Computed values

With DFT-PBEsol, we obtain for Mg<sub>2</sub>SiGeN<sub>4</sub> (Pc) (+1.5% equibiaxial strain in (010), other strain components zero) a mean biaxial stress (tension positive) of 5.572 GPa.
Calculations on HgZnSe2 (R3m) (-1% biaxial strain in the (0001) plane) with Stillinger-Weber (force field) yield a strain energy per atom of 1.787 meV/atom and a mean biaxial stress (tension positive) of -1.136 GPa.
With DFT (r2SCAN), we obtain for ScY (R-3m) (remark: doubtful: it includes the strain energy of another functional's geometry) an E<sub>f</sub> of 0.1 eV atom⁻¹.
Calculations on hexagonal Gd<sub>2</sub>O<sub>3</sub> (P-3m1) with PET-OMat-S (machine-learned potential) yield a V/N of 14 Å3/atom. In the lab, Gd2O3 (Ia-3) shows a volume of 15.70 Å³/atom (diffraction).
With AM05, we obtain for CeAg2Ge2 (I4/mmm) a V/N of 20 Å3/atom. Experimentally, CeAg2Ge2 (I4/mmm) has a volume of 20.30 Å³/atom (diffraction).
Calculations on wurtzite InAs (-2% (0001) biaxial strain) with DFT-PBEsol (remark: without LO-TO splitting) yield a highest phonon wavenumber at q = 0 (without LO–TO splitting) of 219 cm⁻¹. Measurements on InAs (P63mc) find a highest zone-centre phonon of 217.2 cm⁻¹ (nanostructure, 78 K, Raman scattering).
Calculations on HfZrPt<sub>4</sub> (F-43m) with DFT-PBEsol yield an E<sub>f</sub> of -0.8 eV atom⁻¹.
Calculations on Tl3Br2I (P-6m2) with DFT-PBEsol (remark: without LO-TO splitting) yield a highest phonon wavenumber at q = 0 (without LO–TO splitting) of 109 cm⁻¹.